DFT results

| Compound | Space group | Case | experiment | Functional | Remark | Top optical phonon [cm-1] |
|---|---|---|---|---|---|---|
| Ca2CoO3 | P-3m1 | keeping the Ca2MnO3 lattice | - | DFT (PBEsol) | without LO-TO splitting | 478 |
| niobium(IV) sulfide | R-3m | at 0.5 GPa | NbS2 (3-layer polytype, R3m) at ambient pressure: highest zone-centre phonon 450 cm⁻¹ (Raman spectroscopy) | BEEF-vdW | without LO-TO splitting | 389 |
| L10 AuCu | - | +2% strain applied along the [100] axis | - | r2SCAN meta-GGA | without LO-TO splitting | 192 |
| Ru5Pt | P-6m2 | - | - | DFT (PBEsol) | without LO-TO splitting | 270 |